r²SCAN run on B2 LaAs finished: lattice constant a = 3.742 Å, density = 6.779 g/cm^3, nearest-neighbor distance averaged over all atoms = 3.240 Å
r²SCAN run on CoPdNiSi6 [P3m1] finished: lattice constant a = 3.826 Å, c = 9.702 Å, density = 5.301 g/cm^3, nearest-neighbor distance averaged over all atoms = 2.308 Å
r²SCAN run on Cd1 Hg1 S1 Se1 [Ima2, No. 46] finished: lattice constant a = 8.539 Å, unit cell dimension b = 8.529 Å, c = 12.08 Å, density = 6.401 g/cm^3, nearest-neighbor distance averaged over all atoms = 2.588 Å, d_min(Hg–first shell) = 2.582 Å
r2SCAN+D3(BJ) run on Br1 Cl1 I1 Y1 [P1̄, No. 2], uniaxial [010] strain of +0.5% finished: lattice constant a = 7.830 Å, unit cell dimension b = 7.996 Å, c = 7.978 Å, density = 4.513 g/cm^3, nearest-neighbor distance averaged over all atoms = 2.859 Å, d_min(Cl–first shell) = 2.710 Å
r2SCAN+D3(BJ) run on Pd1 S2 Se4 V2 [C2/m, No. 12] finished: lattice constant a = 12.11 Å, unit cell dimension b = 3.154 Å, c = 9.848 Å, density = 5.689 g/cm^3, nearest-neighbor distance averaged over all atoms = 2.400 Å, conventional unit cell angle β = 114.1 degrees
r²SCAN run on Al1 As1 In1 P1 [Pmm2, No. 25] finished: lattice constant a = 4.070 Å, unit cell dimension b = 4.097 Å, c = 5.793 Å, density = 4.258 g/cm^3, nearest-neighbor distance averaged over all atoms = 2.455 Å
r2SCAN+D3(BJ) run on Hf1 S1 Se7 Sn3 [P3m1, No. 156] finished: lattice constant a = 3.785 Å, c = 24.77 Å, density = 6.047 g/cm^3, nearest-neighbor distance averaged over all atoms = 2.678 Å
r²SCAN run on Ba1 Bi1 Ca1 O6 Sn1 [F4̄3m, No. 216], under 9 GPa pressure finished: lattice constant a = 8.275 Å, density = 7.047 g/cm^3, nearest-neighbor distance averaged over all atoms = 2.205 Å, d_min(Ba–first shell) = 2.926 Å, first-shell Ba bond distance (max.) = 2.926 Å, (V − V0)/V0 = -5.495 %
r²SCAN run on WPO4F [C2/c], +2% biaxial strain in the (001) plane finished: lattice constant a = 7.186 Å, unit cell dimension b = 8.055 Å, c = 7.369 Å, density = 5.193 g/cm^3, nearest-neighbor distance averaged over all atoms = 1.668 Å, d_min(W–first shell) = 1.998 Å
GGA-PBEsol run on Fe2 Ge2 Y1 [I4/mmm, No. 139] finished: lattice constant a = 3.951 Å, density = 7.418 g/cm^3, nearest-neighbor distance averaged over all atoms = 2.462 Å, d_min(Fe–first shell) = 2.308 Å, first-shell Fe bond distance (max.) = 2.308 Å [experiment: a = 3.966, c = 10.43 Å (polycrystal, powder X-ray diffraction)]
r²SCAN run on Al2B6P2Sb5As [Cm] finished: lattice constant a = 12.20 Å, unit cell dimension b = 7.316 Å, c = 8.961 Å, density = 4.896 g/cm^3, nearest-neighbor distance averaged over all atoms = 2.165 Å, conventional unit cell angle β = 132.9 degrees
r²SCAN run on Nb1 Te4 W1, nanosheet, +2% in-plane uniaxial strain perpendicular to the shortest lattice vector finished: lattice constant a = 3.616 Å, unit cell dimension b = 6.399 Å, nearest-neighbor distance averaged over all atoms = 2.752 Å, vertical distance between the top and bottom atoms = 3.747 Å, d_min(Nb–first shell) = 2.785 Å, first-shell Nb bond distance (max.) = 2.846 Å